Computed values

Crystal & Symmetry & Method & Result & experiment \\
\hline
half-Heusler CoSbZr & - & GGA-PBE & density ρ 7.970 g/cm^3; mean NN distance 2.640 Å; a 6.097 Å; average of the 4 shortest interatomic distances from the Sb site 2.640 Å & a = 6.074 Å (300 K, powder XRD) \\
Ga2Al4NSb5 & P3m1 & GGA-PBEsol & density ρ 4.607 g/cm^3; mean NN distance 2.475 Å; a 4.194 Å; unit cell dimension c 20.59 Å; average of the 4 shortest interatomic distances from the Sb site 2.633 Å & - \\
trigonal PtSSe$_3$Ti & P3m1 & r2SCAN+D3(BJ) & density ρ 6.660 g/cm^3; mean NN distance 2.490 Å; a 3.605 Å; unit cell dimension c 11.34 Å; average of the 6 shortest interatomic distances from the Ti site 2.515 Å & - \\
tetragonal ordered Na$_{0.8}$Li$_{0.2}$H & I4/mmm & GGA-PBE & density ρ 1.323 g/cm^3; mean NN distance 2.244 Å; a 3.338 Å; unit cell dimension c 23.41 Å; average of the 6 shortest interatomic distances from the H site 2.354 Å & - \\